{"compound": "HfFeZn₂Ag₂", "space_group": "P-4m2, tetragonal", "system": "2/2 superlattice", "method": "AM05", "remark": "doubtful: it includes the strain energy of another functional's geometry", "formation energy [eV per atom]": 0.12}
{"compound": "PbMgSeTe", "space_group": "P6₃mc, hexagonal", "method": "SG4", "volume [Å³ per atom]": 31.0}
{"compound": "GeSe₂", "space_group": "I-42d, tetragonal", "method": "DD-PBE0", "onset of strong absorption (10 per μm) [eV]": 2.925, "reflectance at 589 nm [%]": 23.60, "refractive index at 589 nm": 2.889, "extinction coefficient at 589 nm": 0.000, "refractive index at 193 nm": 1.840, "extinction coefficient at 193 nm": 1.873, "experiment": "GeSe2 (phase not stated): refractive index = 3.32 (at 589 nm, greatest principal value)"}
{"compound": "ordered In₀.₅Ga₀.₅P", "space_group": "P3m1, trigonal", "system": "1/1 superlattice", "method": "GLLB-SC", "computed band gap [eV]": 1.35, "experiment": "In0.5Ga0.5P (phase not stated): band gap = 1.8 eV"}
{"compound": "CrFeIr₂", "space_group": "P2/m, monoclinic", "system": "2/2 superlattice", "method": "TM", "remark": "doubtful", "density of states within about 0.4 eV of the Fermi level [states/eV per atom]": 0.935, "spin polarisation near the Fermi level [%]": 7.05, "largest spin moment on one atom [μB]": 1.870}
{"compound": "Hf3Sn", "space_group": "Pm-3n", "method": "r²SCAN+D3(BJ)-ATM", "density of states within about 0.4 eV of the Fermi level [states/eV per atom]": 1.041}
{"compound": "Mn₂CoNiSi₂", "space_group": "Pmc2₁, orthorhombic", "system": "1/1 superlattice", "method": "GGA-PBEsol", "magnetic moment [μB per atom]": 0.93}
{"compound": "BaGa₃Si", "space_group": "I4mm, tetragonal", "method": "PET-MAD-S 1.6 (machine-learned potential)", "volume [Å³ per atom]": 21.8}
{"compound": "Fe₄MnCoPt₄Ni₂", "space_group": "P4mm, tetragonal", "system": "1/1 superlattice", "method": "MACE-MPA-0 (machine-learned potential)", "volume [Å³ per atom]": 13.4}
{"compound": "TiNbAl₂", "space_group": "P4/mmm, tetragonal", "system": "2/2 superlattice", "method": "BEEF-vdW", "volume [Å³ per atom]": 16.5}
{"compound": "CsBaSb", "space_group": "P4/nmm, tetragonal", "method": "mBEEF", "remark": "doubtful", "hole mass (harmonic mean over directions) [m_e]": 1.218}
{"compound": "CsTlNiSe₂", "space_group": "Imm2, orthorhombic", "method": "WC", "remark": "doubtful: it includes the strain energy of another functional's geometry", "formation energy [eV per atom]": -0.52}
{"compound": "A15 Mo₃Ge", "method": "EV93", "density of states within about 0.4 eV of the Fermi level [states/eV per atom]": 0.502}
{"compound": "damiaoite (PtIn₂)", "method": "r²SCAN+SOC", "volume [Å³ per atom]": 21.8, "experiment": "volume = 21.48 Å³/atom (diffraction)"}
{"compound": "ReSSe", "space_group": "F-43m, cubic", "method": "TASK", "hole mass (harmonic mean over directions) [m_e]": 0.512}
{"compound": "InAl₂NP₂", "space_group": "P3m1, trigonal", "method": "EV93", "electron effective mass [electron masses]": 0.14}